Within MACE-MPA-0 (machine-learned potential), Fe₂Co₃Ni₃ (P4mm) (+4.5% (110) biaxial strain) is found to have an energy difference ΔE with respect to the unstrained lattice of 45.60 meV per atom and a mean in-plane stress σ∥ (positive = tensile) of 13.62 GPa.
Within DFT (LDA), ordered Hf₀.₂₅Ti₀.₇₅O₂ (Cmmm) (-1% (001) biaxial strain) is found to have a mean atomic volume of 10.5 A^3/atom.
Within DFT-PBE, ordered Ge₀.₂₅Si₀.₇₅O₂ (C2) (uniaxially strained by -0.8% along [010]) is found to have a computed VBM–CBM gap of 4.92 eV.
Within LAK, Pb₂ZrTiO₆ (Fm3̄m) (remark: doubtful: it includes the strain energy of another functional's geometry) is found to have a ΔEf of -2.73 eV atom⁻¹.
L10 NiFe (P4/mmm) (-0.5% (001) biaxial strain) was studied in EAM (force field) (remark: without LO-TO splitting), where its top zone-centre optical mode equals 508 cm⁻¹.
GeTiO₄ (F4̄3m) (at the lattice parameters of GeSiO₄) was studied in DFT-HSE06, where its computed minimum direct band gap equals 7.016 eV.
Cd₃HgSTe₃ (Pm) (-0.5% (100) biaxial strain) was studied in PET-OMAD-S (machine-learned potential), where its mean atomic volume equals 31.6 A^3/atom.
A 2D form of Ti₂GeO₂ (at the lattice parameters of V₂GeO₂) was studied in optB88-vdW, where its electron affinity (EA) equals 5.23 eV.
Within PBE+D3(BJ), Cu₄SnAs₄ (P4̄3m) is found to have an average DOS within approximately ±0.2 eV of the Fermi level of 0.495 states/eV per atom.
NbVS₃Te (P3m1) was studied in PBE+D3(BJ), where its a equals 3.321 Å, its lattice constant c equals 12.12 Å, its volumetric mass density equals 5.274 g/cc and its nearest-neighbor distance averaged over all atoms equals 2.458 Å.
RbSb₂ (C2/m) was studied in DFT (LDA), where its ΔEf equals -0.29 eV atom⁻¹.
HfGe2SiO8 (P3m1) was studied in MACE-MPA-0+D3(BJ) (machine-learned potential), where its mean atomic volume equals 22.3 A^3/atom.
Within SCAN, In₂Sn₅ (C2/m) (uniaxially strained by +2% along [100]) is found to have an average DOS within approximately ±0.2 eV of the Fermi level of 0.472 states/eV per atom.
Within DFT-PBEsol, BaPbTi₂O₆ (P4/mmm) is found to have a computed VBM–CBM gap of 1.88 eV.
InVP₂Cl₂ (Pm) was studied in r2SCAN+rVV10, where its magnetization M equals 0.33 μB/atom.
Within MACE-MPA-0 (machine-learned potential), ordered Ta₀.₂Nb₀.₈N (P6̄m2) is found to have a ΔEf of -1.09 eV atom⁻¹.
Within DFT-HSE06, ZnO (P4/mmm) (under biaxial strain of +2.4% in the (001) plane, other dimensions fixed) (remark: doubtful: the step to a band edge, which was taken from another method's bands, may not hold here) is found to have a computed minimum direct band gap of 3.162 eV. As measured, unstrained ZnO (wurtzite, P63mc) has a band gap of 3.37 eV.
zinc-blende SiC (+2% (001) biaxial strain) was studied in DFT-PBE, where its mean atomic volume equals 10.8 A^3/atom. When unstrained SiC (F-43m) is measured, the volume is 10.35 Å³/atom (diffraction).
La₂PbSnO₆ (R3̄) was studied in DFT-HSE06, where its computed VBM–CBM gap equals 3.40 eV.
TiSi (Fm3̄m) was studied in DFT (LDA), where its mean atomic volume equals 15.6 A^3/atom.
Au (Fm-3m) (+3% biaxial strain in the (001) plane) was studied in SevenNet-0 (machine-learned potential), where its mean atomic volume equals 18.3 A^3/atom. Measurements on unstrained Au (Fm-3m) find a volume of 16.88 Å³/atom (293 K, diffraction).
ordered InP₀.₂₅As₀.₇₅ (R3m) was studied in GFN1-xTB (tight binding), where its elastic tensor component C44 equals 13.09 GPa, its ν (Hill average) equals 0.373, its Vickers hardness (empirical model) equals 2.354 GPa, its vL (polycrystal) equals 3.783 km/s, its polycrystalline transverse sound velocity equals 1.705 km/s and its elastic Debye temperature θD equals 189.2 K.
Within DFT-PBEsol, anatase TiO₂ (I4₁/amd) is found to have a mean atomic volume of 11.3 A^3/atom. Measurements on TiO2 (I41/amd) find a volume of 11.37 Å³/atom (298 K, diffraction).
Na4Br3Cl (Pm-3m) (at 2 GPa) was studied in rev-vdW-DF2, where its mean atomic volume equals 23.4 A^3/atom.